Crystal	Symmetry	Case	Theory	Result	experimental value
LaYAl2O6	P4/mmm	-	PBEsol	lattice parameter along the a axis 3.725 Å; unit-cell parameter c 7.447 Å; theoretical density 6.071 g/cc; average nearest-neighbor distance 2.006 Å	-
Ga₂AlP₃	Cm	Cm-ordered, unlike-pair fraction 39%	LDA	lattice parameter along the a axis 12.68 Å; unit cell dimension b 3.823 Å; unit-cell parameter c 10.81 Å; theoretical density 3.637 g/cc; average nearest-neighbor distance 2.338 Å; β angle of the conventional unit cell 115.2 deg	-
CaMgAsI	Pmm2	+1% biaxial strain in the (001) plane	PBEsol	lattice parameter along the a axis 4.543 Å; unit cell dimension b 4.756 Å; unit-cell parameter c 6.655 Å; theoretical density 3.074 g/cc; average nearest-neighbor distance 2.727 Å; minimum first-shell distance around Ca 2.790 Å	-
Hf2SSe2Te	Cm	-1.2% uniaxial strain along [001]	PBE+D3(BJ)	lattice parameter along the a axis 25.70 Å; unit cell dimension b 3.740 Å; unit-cell parameter c 6.375 Å; theoretical density 7.509 g/cc; average nearest-neighbor distance 2.648 Å; minimum first-shell distance around S 2.529 Å	-
Sc2In2AlN5	R3m	-0.75% uniaxial strain along [0001]	PBEsol	lattice parameter along the a axis 3.168 Å; unit-cell parameter c 38.38 Å; theoretical density 6.220 g/cc; average nearest-neighbor distance 2.211 Å; minimum first-shell distance around In 2.277 Å; distance from In to its farthest first-shell neighbor 2.316 Å	-
YFe₄Al₈	I4/mmm	-	PBE	lattice parameter along the a axis 8.698 Å; unit-cell parameter c 5.023 Å	a = 8.756, c = 5.045 Å (single crystal, single-crystal X-ray diffraction)
GdYbAl₂O₆	P3̄m1	pressurized to 2.5 GPa	PBEsol	lattice parameter along the a axis 3.418 Å; unit-cell parameter c 11.35 Å; theoretical density 6.946 g/cc; average nearest-neighbor distance 1.921 Å; minimum first-shell distance around Al 1.798 Å; distance from Al to its farthest first-shell neighbor 1.973 Å	-
GaAlAs₂	P3m1	-	PBEsol	lattice parameter along the a axis 4.001 Å; unit-cell parameter c 6.585 Å; theoretical density 4.485 g/cc; average nearest-neighbor distance 2.454 Å	-
FeCoPt2B4	Pm	-	LDA	lattice parameter along the a axis 3.817 Å; unit cell dimension b 3.020 Å; unit-cell parameter c 6.297 Å; theoretical density 12.54 g/cc; average nearest-neighbor distance 1.945 Å; β angle of the conventional unit cell 90.13 deg	-
Li₄TeSeO₈	Amm2	-	PBEsol	lattice parameter along the a axis 6.274 Å; unit cell dimension b 5.839 Å; unit-cell parameter c 8.741 Å; theoretical density 3.758 g/cc; average nearest-neighbor distance 1.813 Å; minimum first-shell distance around Se 1.664 Å	-
CuAuBrI	Pmm2	pressurized to 4.5 GPa	PBEsol	lattice parameter along the a axis 4.067 Å; unit cell dimension b 4.117 Å; unit-cell parameter c 5.987 Å; theoretical density 7.742 g/cc; average nearest-neighbor distance 2.472 Å; minimum first-shell distance around Cu 2.388 Å	-
TaNb₃C₄	Pmmm	+1.5% [001] uniaxial strain	r2SCAN	lattice parameter along the a axis 3.152 Å; unit cell dimension b 4.465 Å; unit-cell parameter c 6.428 Å; theoretical density 9.319 g/cc; average nearest-neighbor distance 2.233 Å; minimum first-shell distance around Nb 2.233 Å	-
CSi₇	P3m1	-	PBEsol	lattice parameter along the a axis 3.632 Å; unit-cell parameter c 12.21 Å; theoretical density 2.485 g/cc; average nearest-neighbor distance 2.177 Å; minimum first-shell distance around Si 1.921 Å; distance from Si to its farthest first-shell neighbor 2.356 Å	-
MoSSe	P3m1	-	PBE+D3(BJ)	lattice parameter along the a axis 3.211 Å; unit-cell parameter c 24.80 Å; theoretical density 6.209 g/cc; average nearest-neighbor distance 2.454 Å; minimum first-shell distance around S 2.404 Å; distance from S to its farthest first-shell neighbor 2.414 Å	MoSSe (P3m1): a = 3.25 Å (film, 1 layer, 13 K, STM height profile)
ε-In₂S₃	-	+2.4% (0001) biaxial strain	PBE	lattice parameter along the a axis 6.823 Å; unit-cell parameter c 17.52 Å; theoretical density 4.597 g/cc; average nearest-neighbor distance 2.626 Å; minimum first-shell distance around S 2.626 Å; distance from S to its farthest first-shell neighbor 2.757 Å	unstrained In2S3 (I41/amd): density = 4.63 g/cm³; unstrained In2S3 (R-3c): a = 6.561, c = 17.57 Å (diffraction)
Ni₂AlSb	Pmn2₁	-	PBE	lattice parameter along the a axis 3.860 Å; unit cell dimension b 5.688 Å; unit-cell parameter c 5.451 Å; theoretical density 7.386 g/cc; average nearest-neighbor distance 2.482 Å	-